Simulation summary

r2SCAN+rVV10 run on C22F14 (perfluoropentacene) (C2/m, no. 12) finished: V/N = 11.8 Å3/atom; vs measured: volume = 12.50 Å³/atom (diffraction)
PBEsol run on BaSr2CdSb2O (I4mm) finished: V/N = 29.3 Å3/atom
PBEsol run on Al1 Pt5 (P4/mmm, no. 123) finished: V/N = 14.7 Å3/atom
PET-OMat-S (machine-learned potential) run on InSe (I4/mmm) finished: V/N = 25.7 Å3/atom
SevenNet-0 (machine-learned potential) run on Al8 Ta1 (I4/mmm, no. 139) finished: V/N = 16.1 Å3/atom
PBEsol run on Fe7 Ni1 (Cmmm, no. 65), +1.2% biaxial strain in the (001) plane finished: V/N = 11.0 Å3/atom
PET-OMat-S (machine-learned potential) run on Co1 Ni5 (C2/m, no. 12), +2% biaxial strain in the (001) plane finished: V/N = 11.1 Å3/atom
r2SCAN run on Pb4 Se5 Zn1 (R-3m, no. 166) finished: V/N = 27.1 Å3/atom